First-principles data

| Compound | Space group | Method | Volume [Å³ per atom] | experiment |
|---|---|---|---|---|
| K3MoOHS4 | Pmn21 | r²SCAN+rVV10 | 24.1 | - |
| α-cesium perrhenate | - | r²SCAN+rVV10 | 20.6 | - |
| ZrTiGe | I4/mmm | r²SCAN | 18.3 | - |
| NaYHg2 | Fm-3m | r²SCAN | 23.9 | - |
| LiAcSb2Se | Cm | r²SCAN+rVV10 | 27.0 | - |
| YIrC2 | Amm2 | PBEsol | 13.2 | - |
| Er4Hf3O12 | P-1 | r²SCAN | 12.8 | - |
| CdSb2Po2Br4 | P3m1 | HSE06+D3 | 30.9 | - |
| RaHfS3 | P63/mmc | r²SCAN | 26.4 | - |
| Zr2SI2 | P-3m1 | PBE | 29.1 | - |
| Lu3Ru3SiAs2 | P-62m | r²SCAN | 17.0 | - |
| Li4ZnSi2 | R-3m | r²SCAN+rVV10 | 15.8 | - |
| Cs2ZrI6 | Fm-3m | r²SCAN+rVV10 | 43.4 | - |
| Li2PdSb | F-43m | r²SCAN | 15.9 | - |
| NbCoB2 | Pnma | r²SCAN | 9.5 | volume = 9.72 Å³/atom (diffraction) |
| SrRh2Ga2 | I4/mmm | PBE | 19.8 | - |
| CuSnTaS5 | P21/m | r²SCAN | 22.1 | - |
| LiAgAs2Te4 | Cm | r²SCAN+rVV10 | 26.6 | - |
| GaAlTeO6 | P42nm | HSE06 | 9.9 | - |
| Cd3PI3 | P-3m1 | r²SCAN+rVV10 | 32.1 | - |
| Li2Mg4Hf9N14 | P-3m1 | r²SCAN+rVV10 | 11.0 | - |
| ReTc5Sn2As12 | Cmc21 | r²SCAN+rVV10 | 17.1 | - |
| UVO5 | Pbcm | r²SCAN+rVV10 | 13.0 | volume = 13.01 Å³/atom (diffraction) |
| V4HO3 | Pm-3m | r²SCAN | 9.3 | - |
| rubidium calcium bromide | Pnma | r²SCAN | 35.1 | - |
| bismuth phosphate | I41/amd | r²SCAN+rVV10 | 12.9 | BiPO4 (P21/m): volume = 13.44 Å³/atom (diffraction) |
| Bi(NH2)S | Immm | optB86b-vdW | 16.5 | - |
| BaI2 | P-62m | r²SCAN | 42.7 | BaI2 (Pnma): volume = 42.18 Å³/atom (diffraction) |
| CuHgAlBr6 | C2 | r²SCAN+D4 | 30.5 | - |
| RuPd2 | Immm | PBEsol | 14.1 | - |
| La4PoO4Se | P4/mmm | r²SCAN | 21.9 | - |
| Hg3S2F2 | I213 | r²SCAN | 19.6 | volume = 19.26 Å³/atom (diffraction) |